{"compound": "TaTi2Se6", "space_group": "No. 12", "system": "atomically thin sheet, 1-layer", "method": "rev-vdW-DF2", "E_vac − EF [eV]": 5.2}
{"compound": "TiGeSi2N4O2", "space_group": "No. 1", "method": "PBEsol", "remark": "doubtful", "directionally averaged hole effective mass (harmonic mean) [m_e]": 2.955}
{"compound": "MgAl2O4", "space_group": "No. 74", "system": "F at the O position (next to 2 Al and 2 Mg), x_F = 12.5%", "method": "PBEsol", "theoretical widest gap in the density of states around EF [eV]": 3.467, "theoretical HOMO-LUMO gap [eV]": 0.000}
{"compound": "WIr3O8", "space_group": "No. 148", "system": "N at the O position (next to 3 Ir), x_N = 12.5%", "method": "optB88-vdW", "average DOS within approximately ±0.4 eV of the Fermi level [states/eV per atom]": 0.255}
{"compound": "willemite-II Si3N4", "space_group": "I-43d", "system": "Bi substituting for Si, 1 in 12", "method": "MACE-MPA-0 (machine-learned potential)", "ΔE_sub [eV]": 6.1}
{"compound": "PtGe2", "space_group": "No. 58", "system": "neutral Pt-site vacancy, Ge-rich limit, 24-atom supercell", "method": "WC", "remark": "doubtful: it includes the strain energy of another functional's geometry", "formation enthalpy [eV]": 1.2}
{"compound": "SiC2", "space_group": "No. 164", "method": "PBEsol", "mean atomic volume [Å³/atom]": 9}
{"compound": "Ga2AlAs2Sb", "space_group": "P3m1", "system": "neutral Al-on-As antisite (next to 4 Ga), 24-atom cell, from the pure elements", "method": "PET-MAD-S 1.6 (machine-learned potential)", "formation enthalpy [eV]": 2.3}
{"compound": "rock-salt CsCl", "space_group": "No. 225", "system": "S at the Cl position, sublattice concentration 1/16", "method": "SevenNet-0+D3(BJ) (machine-learned potential)", "ΔE_sub [eV]": 3.0}
{"compound": "MnSnGe", "space_group": "P4/nmm", "system": "(100) surface, 4.3 Å film", "method": "WC", "remark": "not the ground state", "net magnetization [μB per atom]": 1.2}
{"compound": "In2GaAlN4", "space_group": "No. 6", "system": "Cd at the Al position, sublattice concentration 1/4", "method": "RPBE", "remark": "doubtful", "total spin moment per cell [μ_B]": 0.020, "largest on-site spin moment [μ_B]": 0.001}
{"compound": "MgSiO3(1 0 0) surface", "space_group": "No. 12", "system": "thickness t = 5.2 Å", "method": "HSE06@PBE", "E_vac − E_VBM [eV]": 7.7}
{"compound": "MgZn3Ge2Si2N8", "space_group": "No. 1", "method": "PET-MAD-S 1.6+D3(BJ) (machine-learned potential)", "mean atomic volume [Å³/atom]": 11}
{"compound": "KBi2", "space_group": "I41/amd", "system": "Zr substituting for K, under +3.6% of biaxial strain in the (001) plane, 1 in 8", "method": "PBEsol", "remark": "doubtful", "ΔE_sub [eV]": 2.3}
{"compound": "LiP5(1 0 0) surface", "space_group": "No. 33", "system": "thickness t = 10.5 Å", "method": "HSE06", "theoretical Eg^dir [eV]": 1.413}
{"compound": "hexagonal FeGe(10-10) surface", "space_group": "No. 191", "system": "thickness t = 5.7 Å", "method": "PBE", "average DOS within approximately ±0.2 eV of the Fermi level [states/eV per atom]": 0.631, "spin polarization near the Fermi level [%]": -42.88, "largest on-site spin moment [μ_B]": 2.140}
{"compound": "wurtzite MgS", "space_group": "No. 186", "method": "GLLB-SC", "theoretical band gap [eV]": 6.3}
{"compound": "rutile RuO2", "system": "neutral interstitial C atom, 24 atoms/cell", "method": "r²SCAN+rVV10", "average DOS within approximately ±0.4 eV of the Fermi level [states/eV per atom]": 0.456}
{"compound": "CsMn2P2", "space_group": "I4/mmm", "system": "(101) surface, 11.1 Å film", "method": "LDA", "net magnetization [μB per atom]": 0.8}
{"compound": "SnSi2CGe2", "space_group": "No. 156", "system": "P at the Ge position (3-fold site), ε_biaxial = -2%, strain plane (0001) in the ordered-cell basis, doping level 1/8", "method": "PBEsol", "lattice parameter a [Å]": 3.716, "unit cell dimension c [Å]": 9.365, "⟨d⟩ from the doped site to its 3 NNs [Å]": 2.292, "relative change in volume per atom [%]": -0.416}
{"compound": "wurtzite AlP", "space_group": "P63mc", "system": "(10-10) surface, 10.0 Å film", "method": "HSE06@PBE", "theoretical band gap [eV]": 2.6, "experiment": "bulk AlP (zincblende, F-43m): band gap 2.45 eV (298 K, indirect)"}
{"compound": "Pb4SnSe5(1 0 0) surface", "space_group": "No. 139", "system": "thickness t = 6.4 Å", "method": "PBE", "remark": "doubtful: it includes the strain energy of another functional's geometry", "E_surf [J/m2]": 0.5}
{"compound": "Zn5S2Se2Te", "space_group": "Imm2", "system": "(010) surface, 4.0 Å film", "method": "r²SCAN", "E_vac − E_VBM [eV]": 5.4}
{"compound": "YCuAs2", "space_group": "No. 129", "method": "r²SCAN", "lattice parameter a [Å]": 3.882, "unit cell dimension c [Å]": 9.942, "experiment": "a = 3.888, c = 9.881 Å (293 K, diffraction)"}